[GGA-PBE] SrSnP (P-6m2): volume = 28.5 Å³ per atom
[r2SCAN meta-GGA] PdTeSe (P3m1), +2% biaxial strain parallel to (11-20), zero out-of-plane strain: density of states within about 0.2 eV of the Fermi level = 0.466 states/eV per atom
[PBE+D3] ε-Ag3Sn (Pmmn), +1.5% biaxial strain in the (001) plane, other dimensions held: density of states within about 0.2 eV of the Fermi level = 0.286 states/eV per atom
[r2SCAN meta-GGA] TaHfWC3 (Imm2): density of states within about 0.2 eV of the Fermi level = 0.329 states/eV per atom
[DFT-LDA] ScGa2AlS6 (R3): density = 3.719 g/cm³, mean distance to the nearest neighbour = 2.367 Å, lattice constant a = 6.131 Å, lattice constant c = 16.61 Å, mean distance from the S site to its 4 nearest neighbours = 2.459 Å
[GGA-PBE] InAlN2 (Cm), +3.6% uniaxial strain along [010], other dimensions held: electron effective mass = 0.14 electron masses
[GGA-PBEsol] Li2TaNbS6 (R3): electron effective mass = 0.50 electron masses
[GGA-PBE] L21 Ni2MgSn: volume = 15.2 Å³ per atom; vs lab value: volume 14.17 Å³/atom (diffraction)